DFT results

Q: What does PET-OMAD-S+D3(BJ) (machine-learned potential) give for cinnabar (HgS) (P3$_{2}$21) (at 2 GPa)?
A: The volume is 20.6 Å³/atom.
Measurements on HgS (P3221) at ambient pressure find a volume of 23.55 Å³/atom (diffraction).

Q: What does DFT (PBEsol) give for Co1 Hf1 Sc1 Zn1 (P4mm) (AFM, alternating (110) planes)?
A: The volume is 16.3 Å³/atom.

Task: estimate the DFT (r2SCAN) result for Pt2Ni3Pb4 (P3m1) (at 3 GPa).
Answer: volume 18.5 Å³/atom

Q: What does HSE06+D3 give for Xe (Fm-3m)?
A: The volume is 71.9 Å³/atom.

Q: What does SevenNet-0 (machine-learned potential) give for Bi3 Sc4 Se1 (Cmmm) (P2/m ordering)?
A: The volume is 25.6 Å³/atom.

Q: What does PET-OMAD-S (machine-learned potential) give for Hg6 Mg2 Sr1 (Immm) (remark: doubtful: it relaxed to a cell whose proportions differ from the given one's by over 8%)?
A: The volume is 23.6 Å³/atom.

Task: estimate the SevenNet-0 (machine-learned potential) result for B2 Ga1 La1 O6 (R$\bar{3}$).
Answer: volume 11.2 Å³/atom

Q: What does hybrid DFT (HSE06) give for Nb2 Ti3 V4 (P$\bar{3}$m1)?
A: The volume is 15.5 Å³/atom.

Q: What does DFT (PBEsol) give for Sc2PdSb3 (P-4m2)?
A: The volume is 22.0 Å³/atom.

Q: What does MACE-MPA-0 (machine-learned potential) give for Au3 Cu1 Sc4 (P4/mmm) (under biaxial strain of +0.75% in the (001) plane)?
A: The volume is 19.3 Å³/atom.

Task: estimate the DFT (PBEsol) result for As2 Sb1 Sc4 Se1 (P2/m) (under biaxial strain of +2.4% in the (001) plane).
Answer: volume 21.5 Å³/atom

Q: What does PET-MAD-S 1.6 (machine-learned potential) give for Al1 Li7 (P$\bar{1}$)?
A: The volume is 18.5 Å³/atom.

Q: What does DFT (r2SCAN) give for LuAu2 (P6/mmm) (+2.4% uniaxial strain along [0001])?
A: The volume is 20.9 Å³/atom.

Q: What does r2SCAN+D3(BJ) give for ordered WSe$_{1.25}$Te$_{0.75}$ (P3m1) (under biaxial strain of -1% in the (0001) plane)?
A: The volume is 21.9 Å³/atom.

Q: What does r2SCAN+D3(BJ) give for S1 Se6 Sn4 Te1 (P3m1)?
A: The volume is 26.6 Å³/atom.

Task: estimate the hybrid DFT (HSE06) result for Bi4 Cs1 Te6 (C2/m).
Answer: volume 37.8 Å³/atom
Experimentally, Bi4 Cs1 Te6 (C2/m) has a volume of 36.49 Å³/atom (293 K, diffraction).

Q: What does MACE-MPA-0 (machine-learned potential) give for Co1 Ge2 Ir1 Si2 (R$\bar{3}$m)?
A: The volume is 15.3 Å³/atom.

Task: estimate the MACE-MPA-0 (machine-learned potential) result for Ag1 Al1 O2 (R3m).
Answer: volume 12.9 Å³/atom
Experiment gives Ag1 Al1 O2 (P63/mmc) a volume of 11.09 Å³/atom (diffraction).

Task: estimate the hybrid DFT (HSE06) result for hexagonal Laves phase Mn$_{2}$Co$_{3}$Ge (P6$_{3}$/mmc) (under biaxial strain of -0.5% in the (11$\bar{2}$0) plane).
Answer: volume 13.3 Å³/atom

Q: What does DFT (PBEsol) give for ordered InAs$_{0.25}$Sb$_{0.75}$ (Pc)?
A: The volume is 33.0 Å³/atom.

Task: estimate the r2SCAN+rVV10 result for Cl10 H6 Pb4 Si4 (P$\bar{1}$) (at 3 GPa).
Answer: volume 20.5 Å³/atom

Q: What does DFT (PBEsol) give for B1 N8 Sc1 Y6 (P2/m)?
A: The volume is 13.0 Å³/atom.

Q: What does DFT (r2SCAN) give for As2 Be1 (C2/c) (at 8 GPa)?
A: The volume is 17.4 Å³/atom.

Task: estimate the DFT (PBEsol) result for weberite-type La$_{3}$NbO$_{7}$ (Pnma).
Answer: volume 14.8 Å³/atom
In the lab, it shows a volume of 14.94 Å³/atom (diffraction).

Q: What does HSE06+D3 give for Cl6 In1 Lu1 (C2/c)?
A: The volume is 28.8 Å³/atom.

Task: estimate the DFT (r2SCAN) result for Fe1 Mg1 O6 Sn2 (R3).
Answer: volume 11.5 Å³/atom

Task: estimate the PBEsol+D3(BJ) result for Br (C2/m) (at 4 GPa).
Answer: volume 24.7 Å³/atom
When Br (Cmce) at ambient pressure is measured, the volume is 33.99 Å³/atom (250 K, diffraction).

Q: What does PET-MAD-S 1.6 (machine-learned potential) give for Ba1 S4 Sr1 Zr1 (P2$_{1}$/m)?
A: The volume is 29.3 Å³/atom.

Task: estimate the DFT (PBEsol) result for Al8 Cu3 Ru1 (C222) (under biaxial strain of +1.2% in the (010) plane).
Answer: volume 15.0 Å³/atom

Q: What does DFT (PBEsol) give for Mn2 Pd9 Zr1 (P4/mmm) (+2.4% [100] uniaxial strain)?
A: The volume is 14.9 Å³/atom.

Task: estimate the DFT (r2SCAN) result for Al3 In3 N3 P2 Sb1 (Pmm2).
Answer: volume 18.3 Å³/atom

Q: What does hybrid DFT (HSE06) give for In2Al4As5Bi (P3m1)?
A: The volume is 26.0 Å³/atom.